DFT results

1. TiVN₂ (P4/nmm, No. 129): DFT (r2SCAN) net magnetization 0.00 Bohr magnetons per atom
2. PrMn2Si2 (I4/mmm): DFT (r2SCAN) (remark: 4f moments left out) net magnetization 0.00 Bohr magnetons per atom
3. Ti₃InBi (I4/mmm, No. 139): r²SCAN+rVV10 mean atomic volume 20.0 Å^3/atom
4. Mg2IrO4 (Pbam): DFT (r2SCAN) (remark: the magnetic order is undecided) largest site-resolved magnetic moment 0.48 Bohr magnetons, magnetisation μ_0M 0.16 T, magnitude of the spin polarization at the Fermi level 94 %, energy by which FM order is favored over the best competing order 1 meV per magnetic atom
5. HfN (R3̄m, No. 166): DFT (r2SCAN) net magnetization 0.00 Bohr magnetons per atom
6. ZrRu₂O₅ (Pmn2₁, No. 31): DFT (r2SCAN) net magnetization 0.00 Bohr magnetons per atom
7. RbPO₃ (P2₁/c, No. 14): DFT (r2SCAN) mean atomic volume 16.6 Å^3/atom [measured: volume 16.50 Å³/atom (diffraction)]
8. Nb4Mn5Ge3 (C2/m): DFT (r2SCAN) largest site-resolved magnetic moment 2.85 Bohr magnetons, magnetisation μ_0M 0.00 T, magnitude of the spin polarization at the Fermi level 0.00 %, energy by which FM order is favored over the best competing order -97 meV per magnetic atom
9. ScMnAu₄ (P4/mmm, No. 123): DFT (r2SCAN) net magnetization 0.00 Bohr magnetons per atom
10. RhSbS₃ (Pnma, No. 62): vdW-DF3-opt2 net magnetization 0.00 Bohr magnetons per atom
11. InBi (F-43m): DFT (r2SCAN) mean atomic volume 38.6 Å^3/atom [measured: InBi (P4/nmm): volume 29.88 Å³/atom (diffraction)]
12. Sc₄As₂S₃ (Immm, No. 71): r²SCAN+rVV10 net magnetization 0.00 Bohr magnetons per atom
13. La2TiO5 (P21/c): DFT (r2SCAN) mean atomic volume 13.0 Å^3/atom [measured: La2TiO5 (Pnma): volume 15.47 Å³/atom (diffraction)]
14. Mn₂HfO₆ (P3̄1m, No. 162): r²SCAN+U incompressibility 237 GPa
15. Ba₂SnGeO₆ (P3̄m1, No. 164): DFT (r2SCAN) mean atomic volume 15.5 Å^3/atom
16. Ni₃PdSb₃ (P3̄m1, No. 164): r²SCAN+rVV10 ΔE_f -0.23 eV/atom